Calculated properties

scandium orthoniobate (space group Cmmm) by DFT (PBEsol) => density 4.745 g/cm³, mean distance to the nearest neighbour 1.992 Å, lattice constant a 6.647 Å, lattice constant b 6.833 Å, lattice constant c 3.110 Å, mean distance from the Sc site to its 6 nearest neighbours 2.096 Å
NaOs2O6 (space group Fd-3m) by DFT (PBEsol) => density 6.544 g/cm³, mean distance to the nearest neighbour 2.030 Å, lattice constant a 10.05 Å, mean distance from the Na site to its 6 nearest neighbours 3.105 Å
calcite-type titanium(III) borate (space group R-3c) by DFT (PBEsol) => density 3.834 g/cm³, mean distance to the nearest neighbour 1.519 Å, lattice constant a 4.662 Å, lattice constant c 14.72 Å, mean distance from the Ti site to its 6 nearest neighbours 2.052 Å [measured: a = 4.672, c = 14.949 Å (diffraction)]
ZrMoN2 (space group P-3m1) by DFT (PBEsol) => density 8.232 g/cm³, mean distance to the nearest neighbour 2.207 Å, lattice constant a 2.937 Å, lattice constant c 5.811 Å, mean distance from the Zr site to its 6 nearest neighbours 2.288 Å
L21 Co2MnSi by DFT (PBEsol) => density 7.764 g/cm³, mean distance to the nearest neighbour 2.407 Å, lattice constant a 5.560 Å, mean distance from the Si site to its 8 nearest neighbours 2.407 Å [measured: a = 5.654 Å (L2_1 Heusler)]
RuCoNiAl6 (space group P3m1) by DFT (PBEsol) => density 4.556 g/cm³, mean distance to the nearest neighbour 2.439 Å, lattice constant a 4.028 Å, lattice constant c 9.871 Å, mean distance from the Al site to its first shell of neighbours 2.681 Å
Zr4S2Se3Te3 (space group P3m1) by r²SCAN+rVV10 => density 5.391 g/cm³, mean distance to the nearest neighbour 2.739 Å, lattice constant a 3.742 Å, lattice constant c 26.64 Å, mean distance from the Zr site to its 6 nearest neighbours 2.760 Å
SnMgTe2 (space group R-3m) by DFT (PBEsol) => density 5.757 g/cm³, mean distance to the nearest neighbour 3.023 Å, lattice constant a 4.339 Å, lattice constant c 21.13 Å, mean distance from the Mg site to its 6 nearest neighbours 2.982 Å
CoPdPt (space group P3m1) by DFT (PBE) => density 14.05 g/cm³, mean distance to the nearest neighbour 2.621 Å, lattice constant a 2.730 Å, lattice constant c 6.600 Å, mean distance from the Pt site to its 12 nearest neighbours 2.741 Å
SrLa2ZrO6 (space group P21/c) by DFT (PBEsol) => density 5.897 g/cm³, mean distance to the nearest neighbour 2.188 Å, lattice constant a 9.187 Å, lattice constant b 5.675 Å, lattice constant c 5.971 Å, β of the conventional cell 90.94 °
TiSi2O6 (space group C222) by DFT-LDA => density 2.387 g/cm³, mean distance to the nearest neighbour 1.634 Å, lattice constant a 5.123 Å, lattice constant b 9.369 Å, lattice constant c 5.798 Å, mean distance from the Ti site to its 4 nearest neighbours 1.790 Å
Ti3Fe3Sn2 (space group P-6m2) by DFT (PBEsol) => density 7.397 g/cm³, mean distance to the nearest neighbour 2.620 Å, lattice constant a 5.673 Å, lattice constant c 4.418 Å, mean distance from the Ti site to its 12 nearest neighbours 2.773 Å